First-principles data

| compound | space group | system | experiment | functional | remark | result |
|---|---|---|---|---|---|---|
| zinc-blende SiGe | F4̄3m, #216 | - | - | PBEsol | - | V/N 21.2 Å³/atom |
| ReSSe | R3m, #160 | - | - | r2SCAN | - | average DOS within approximately ±0.2 eV of the Fermi level 0.973 states/eV per atom; mean magnitude of the group velocity on the Fermi surface 2.280 10⁵ m/s |
| Pt₃SnS₂Se₆ | - | 2D sheet, -1.6% uniaxial strain along a shortest lattice vector | - | PBE | - | lattice parameter a 3.668 Å; unit-cell parameter b 12.93 Å; average distance from each atom to its closest neighbor 2.488 Å; vertical height h between the lowest and highest atoms 3.119 Å; shortest Se nearest-neighbour distance 2.521 Å; longest Se–neighbour distance in the first coordination sphere 2.729 Å |
| RuTiO₃ | R3̄, #148 | - | - | SevenNet-l3i5 (machine-learned potential) | doubtful: it relaxed to a cell whose proportions differ from the given one's by over 8% | energy relative to the R3c phase 5.34 meV/atom |
| Ca₃GeS | Imma, #74 | -3% uniaxial strain along [010] | - | PET-OMat-S+D3(BJ) (machine-learned potential) | - | elastic strain energy 3.843 meV/atom; uniaxial tensile stress (negative in compression) -1.339 GPa |
| Rb₂Ge₂Br₃I₃ | Cm, #8 | - | - | PBEsol | - | V/N 37.0 Å³/atom |
| InB₅As₆ | Amm2, #38 | - | - | GFN1-xTB (tight binding) | doubtful: it relaxed to a cell whose proportions differ from the given one's by over 8% | V/N 17.5 Å³/atom |
| InAlN2 | P3m1 | - | - | PBE | - | harmonic average of the effective mass of holes over crystal directions 0.389 mₑ |
| Zn₃PAs | Cmme, #67 | - | - | PBEsol | - | V/N 18.7 Å³/atom |
| GeSi5N8 | Pm | +1.5% biaxial strain in the (001) plane | - | PBE | - | lattice parameter a 7.831 Å; unit-cell parameter b 3.000 Å; unit-cell edge length c 7.708 Å; crystallographic density Dx 3.458 g/cm^3; average distance from each atom to its closest neighbor 1.755 Å; shortest Si nearest-neighbour distance 1.726 Å |
| beta-brass (ZnCu) | - | - | - | revTPSS | - | average DOS within approximately ±0.2 eV of the Fermi level 0.245 states/eV per atom; mean magnitude of the group velocity on the Fermi surface 12.91 10⁵ m/s |
| Cd₂CaP₂ | P3̄m1, #164 | at 3 GPa | - | r2SCAN | - | harmonic average of the effective mass of holes over crystal directions 0.215 mₑ |
| w-boron nitride | P6₃mc, #186 | - | BN (F-43m): volume = 5.91 Å³/atom (diffraction) | PBE | - | V/N 6.0 Å³/atom |
| rock-salt lead telluride | Fm3̄m, #225 | - | volume = 33.60 Å³/atom (diffraction) | PBEsol | - | V/N 33.4 Å³/atom |
| zinc oxide (ZnO) | - | - | transverse speed of sound = 2835 m/s (ceramic, microwave sintered, extrapolated to zero porosity, ultrasonic velocity), Debye temperature = 410 K (zincite, from elastic constants) | vdW-DF-C09 | - | speed of sound (shear waves, polycrystal) 2.151 km s⁻¹; Debye temperature from elastic constants 319.6 K |
| Ru₁₀MnMo₅B₄ | P4/m, #83 | - | - | PBE | - | V/N 12.8 Å³/atom |